Computed values

According to PET-OMat-S+D3(BJ) (machine-learned potential), In3GaSe2S2 (P3m1) (remark: without LO-TO splitting) has a highest optical phonon frequency at Γ of 286 cm^-1. At the GGA-PBE level, orthorhombic ordered Sn0.25Si0.75 (Pmma) shows a volumetric mass density of 3.552 g cm⁻³, a mean nearest-neighbor separation of 2.440 Å, a lattice constant a of 3.993 Å, a unit-cell parameter b of 4.084 Å, a c-axis lattice parameter of 11.64 Å and an average nearest-neighbor distance at the 4-coordinate Sn site of 2.683 Å. According to GGA-PBE, rhombohedral LaYAl2O6 (R32) (+3.6% [1-100]/[0001] shear strain) has a calculated electronic band gap of 4.0 eV. According to r²SCAN, CoFeN2 (P-4m2) has a density of states N(E) averaged over approximately E_F ± 0.2 eV of 0.620 states/eV per atom and an average band velocity magnitude at E_F of 3.287 10⁵ m/s. At the r²SCAN level, rhombohedral PtNi3Si4 (R3) (remark: doubtful: it includes the strain energy of another functional's geometry) shows an enthalpy of formation of -0.3 eV atom⁻¹. According to HSE, M'-YTaO4 (P2/c) has a calculated E_g^dir of 6.021 eV. Experiment gives YTaO4 (C2/c) a band gap of 5.0 eV (transmittance). According to GGA-PBEsol, altaite (lead telluride) (-0.5% (001) biaxial strain) (remark: without LO-TO splitting) has a highest optical phonon frequency at Γ of 51 cm^-1. Measurements on unstrained PbTe (Fm-3m) find a highest zone-centre phonon of 31.69 cm⁻¹ (300 K, zone-centre TO phonon). At the PET-MAD-S 1.6+D3(BJ) (machine-learned potential) level, a 2D slab of HfZrN2Br2 (in-plane uniaxial ε = +6%, ⊥ shortest lattice translation, other dimensions kept constant) shows a total energy per atom referenced to zero strain of 30.51 meV/atom and a 2D uniaxial stress σ (positive in tension) of 8.070 N/m. According to HSE06@PBE, rhombohedral Zn2GaIn3O8 (R-3m) (-1.2% (0001) biaxial strain) has a calculated E_g^dir of 3.108 eV. At the PBEsol+D3 level, rock-salt indium monotelluride shows an atomic volume of 28 Å^3/atom. In the lab, it shows a volume of 29.22 Å³/atom (diffraction). At the PW91 level, trigonal TiYAl2O6 (P-3m1) shows a magnetization M of 0.1 μB per atom. According to GGA-PBEsol, rhombohedral Mg2InGa3O8 (R-3m) ((0001)-plane biaxial strain: +1.6%, cell clamped out of plane) has a total energy per atom referenced to zero strain of 6.148 meV/atom and an average in-plane stress (tensile positive) of 5.797 GPa.